According to r2SCAN+rVV10, B2 AgSc has an a-axis lattice constant of 3.400 Å. When it is measured, a = 3.412 Å (experimental lattice constant quoted from earlier work).
According to BEEF-vdW, Ti2Na2Sb2O (#139) has an a-axis lattice constant of 4.187 Å and a lattice constant c of 16.698 Å. In the lab, it shows a = 4.16, c = 16.558 Å (anti-K2NiF4 type, 150 K, powder neutron diffraction).
According to r2SCAN-L, PtPr (#62) has an a-axis lattice constant of 7.431 Å, a cell length b of 4.633 Å and a lattice constant c of 5.775 Å.
At the r2SCANh level, In5CoCe (#123) shows an a-axis lattice constant of 4.674 Å and a lattice constant c of 7.502 Å. In experiments on it, a = 4.62, c = 7.56 Å (powder X-ray diffraction).
According to AM05, C14 Mn2Hf has an a-axis lattice constant of 4.822 Å and a lattice constant c of 8.012 Å. In the lab, it shows a = 4.995, c = 8.213 Å (diffraction).
According to vdW-DF-cx, Heusler GaHfPd2 has an a-axis lattice constant of 6.349 Å.
According to HSEsol, skutterudite IrAs3 has an a-axis lattice constant of 8.421 Å. Experimentally, it has a = 8.467 Å.
According to BEEF-vdW, MgCs2Ge3Se8 (#19) has an a-axis lattice constant of 7.880 Å, a cell length b of 13.698 Å and a lattice constant c of 18.233 Å. Experimentally, MgCs2Ge3Se8 (P212121) has a = 7.663, b = 12.724, c = 17.772 Å (293 K, diffraction, on the paper's own axes).
According to RPBE, L12 LaPd3 (Pm-3m) has an a-axis lattice constant of 4.275 Å. Experimentally, it has a = 4.228 Å (diffraction).
According to r2SCAN+D3, YB6 (#221) has an a-axis lattice constant of 4.075 Å. Measurements on it find a = 4.102 Å (CaB6 type, polycrystal, prepared by borothermal method).
According to HSEsol, orthorhombic CsPbBr3 (Pnma) has an a-axis lattice constant of 8.385 Å, a cell length b of 11.639 Å and a lattice constant c of 8.011 Å. Measurements on CsPbBr3 (Pnma) find a = 8.258 Å (powder XRD, on the paper's own axes).
According to B3LYP, CsGeB3O7 (Pna21) has an a-axis lattice constant of 9.681 Å, a cell length b of 10.383 Å and a lattice constant c of 7.084 Å. As measured, it has a = 9.542, b = 9.823, c = 7.009 Å (293 K, diffraction, on the paper's own axes).
At the PBEsol level, Sn3NaK3Se8 (#125) shows an a-axis lattice constant of 8.089 Å and a lattice constant c of 13.690 Å.
According to optB88-vdW, chalcopyrite GaCuTe2 (#122) has an a-axis lattice constant of 6.092 Å and a lattice constant c of 12.162 Å. When GaCuTe2 (I-42d) is measured, a = 5.99, c = 11.91 Å (experimental value quoted from Hahn et al.).
At the PBE0 level, YbB6 (#221) shows an a-axis lattice constant of 4.133 Å. Experimentally, it has a = 4.14 Å (cubic).
According to B3LYP, Heusler AlTiNi2 has an a-axis lattice constant of 5.897 Å. In the lab, it shows a = 5.872 Å (Cu2MnAl type).
According to r2SCAN+D3, Ba2RbP5O15 (#7) has an a-axis lattice constant of 8.664 Å, a cell length b of 7.289 Å, a lattice constant c of 13.835 Å and a crystallographic angle β of 128.42 °.
At the LDA level, V3LiO8 (#11) shows an a-axis lattice constant of 6.497 Å, a cell length b of 3.515 Å, a lattice constant c of 11.490 Å and a crystallographic angle β of 104.00 °.
At the vdW-DF2 level, L12 Rh3Ta (#221) shows an a-axis lattice constant of 3.990 Å. When Rh3Ta (Pm-3m) is measured, a = 3.86 Å.
At the OFR2 level, V2CAs (P63/mmc) shows an a-axis lattice constant of 3.102 Å and a lattice constant c of 11.222 Å. When it is measured, a = 3.11, c = 11.3 Å (MAX phase).
According to BLYP, MnBi2Te4 (#166) (remark: it relaxed far from the starting structure) has an a-axis lattice constant of 4.464 Å and a lattice constant c of 59.834 Å. As measured, it has a = 4.309, c = 40.679 Å (10 K, neutron powder diffraction).
According to HSE06, H3PO4 (P21/c) has an a-axis lattice constant of 5.904 Å, a cell length b of 4.804 Å, a lattice constant c of 12.356 Å and a crystallographic angle β of 96.69 °.
According to AM05, 1:2 ordered perovskite Ta2MgBa3O9 has an a-axis lattice constant of 5.764 Å and a lattice constant c of 7.083 Å. In the lab, Ta2MgBa3O9 (P-3m1) shows a = 5.774, c = 7.095 Å (hexagonal perovskite, ceramic, 298 K).
At the HSE06+D3 level, ZnEuGeS4 (#70) shows an a-axis lattice constant of 12.040 Å, a cell length b of 20.349 Å and a lattice constant c of 20.165 Å. In experiments on it, a = 12.234, b = 20.398, c = 20.682 Å (296 K, diffraction, on the paper's own axes).
At the PBE level, chalcopyrite-type SnZnSb2 shows an a-axis lattice constant of 6.385 Å and a lattice constant c of 12.830 Å. As measured, it has a = 6.273, c = 12.546 Å (chalcopyrite, 298 K).
At the PBEsol level, L12 Pt3Er shows an a-axis lattice constant of 4.037 Å. Experiment gives Pt3Er (Pm-3m) a = 4.052 Å (X-ray powder diffraction).
According to revPBE+D3, CaCl2-type CaBr2 has an a-axis lattice constant of 6.447 Å, a cell length b of 6.888 Å and a lattice constant c of 4.295 Å. Experimentally, it has a = 6.584, b = 6.871, c = 4.342 Å (diffraction, on the paper's own axes).
According to B3LYP, C15 Bi2Rb has an a-axis lattice constant of 9.835 Å. When Bi2Rb (Fd-3m) is measured, a = 9.601 Å (C15 Cu2Mg type).
According to r2SCAN+D3, LiNO3 (R-3c) has an a-axis lattice constant of 4.653 Å and a lattice constant c of 14.818 Å. In experiments on it, a = 4.692, c = 15.22 Å.
According to BLYP, NaCl-type LiI has an a-axis lattice constant of 6.177 Å. Experimentally, it has a = 6 Å (rock salt, X-ray diffraction).
According to r2SCANh, CoP3 (#204) has an a-axis lattice constant of 7.667 Å. Measurements on CoP3 (Im-3) find a = 7.705 Å (skutterudite).
According to optB88-vdW, IrSb3 (Im-3) has an a-axis lattice constant of 9.412 Å. When IrSb3 (Im-3) is measured, a = 9.25 Å (skutterudite).